Simulation summary

zincblende AlP | GFN1-xTB (tight binding) | volume per atom 21.5 A^3/atom
Au2SO4 (Fddd) | SevenNet-0+D3(BJ) (machine-learned potential) | volume per atom 16.6 A^3/atom
LiBS2 (R3m, rhombohedral), at 2 GPa | DFT (PBE) | average electron effective mass 0.46 mₑ
CuGa5S8 (P-42m) | DFT (PBEsol) | reciprocal of the direction-averaged inverse hole effective mass 1.280 mₑ | polycrystalline shear modulus in the Voigt-Reuss-Hill approximation 29.41 GPa | modulus of elasticity (Hill average) 73.57 GPa | elastic stiffness c11 75.64 GPa | elastic stiffness c12 44.88 GPa | elastic stiffness c13 33.40 GPa
Pb2HfTiO6 (I4mm), +2% biaxial strain in the (100) plane | RPBE | average electron effective mass 0.58 mₑ
Sn2MgO3 (P4/nmm, tetragonal) | SevenNet-l3i5 (machine-learned potential) (remark: doubtful: it includes the strain energy of another functional's geometry) | formation energy -1.60 eV/atom
GeSi2 (C2/m, monoclinic), +3% biaxial strain in the (001) plane, other dimensions held | DFT (PBEsol) | ⟨d_NN⟩ 2.410 Å | min. Ge–1NN distance 2.441 Å | distance from Ge to its farthest first-shell neighbor 2.525 Å
AuCuSn2 (Pnnm), -1.5% biaxial strain in the (100) plane | DFT (PBE) | distance from Au to its farthest first-shell neighbor 2.844 Å | strain perpendicular to the (100) plane 1.174 %
AgCu2Ga (P4/mmm, tetragonal), +2% biaxial strain in the (001) plane | DFT (r2SCAN) | volume per atom 13.8 A^3/atom
Pb3Zr2TiO9 (Pm, monoclinic), -0.8% biaxial strain in the (010) plane | DFT (r2SCAN) | cell length a 4.209 Å | unit-cell parameter b 4.098 Å | unit-cell edge length c 12.12 Å | mass density 7.909 g/cm^3 | ⟨d_NN⟩ 2.054 Å | min. Zr–1NN distance 1.991 Å
InGa3As2Sb2 (Pm, monoclinic), -3% biaxial strain in the (001) plane, other dimensions held | PET-OMat-S (machine-learned potential) | strain energy 19.19 meV/atom | mean in-plane stress (negative in compression) -3.816 GPa
WReO6 (P4/mmm, tetragonal), +1% uniaxial strain along [001] | DFT (PBEsol) | mean strain normal to the load axis -0.069 %
Ta5AlC6 (Pmmm) | rev-vdW-DF2 (remark: doubtful: it includes the strain energy of another functional's geometry) | formation energy -0.54 eV/atom
Tl3Al (P-6m2, hexagonal) | LDA (VWN) (remark: doubtful) | density of states within about 0.2 eV of the Fermi energy 0.386 states/eV per atom | mean Fermi speed 8.081 10⁵ m/s
In3AlP4 (R3m, rhombohedral) | DFT (r2SCAN) | theoretical band gap 1.36 eV [measured: In3AlP4 (alloy, P63mc): band gap = 2.05 eV (nanostructure, 300 K, cathodoluminescence)]
BaSrZr2O6 (Pmm2, orthorhombic) | DFT (PBE) | average electron effective mass 0.52 mₑ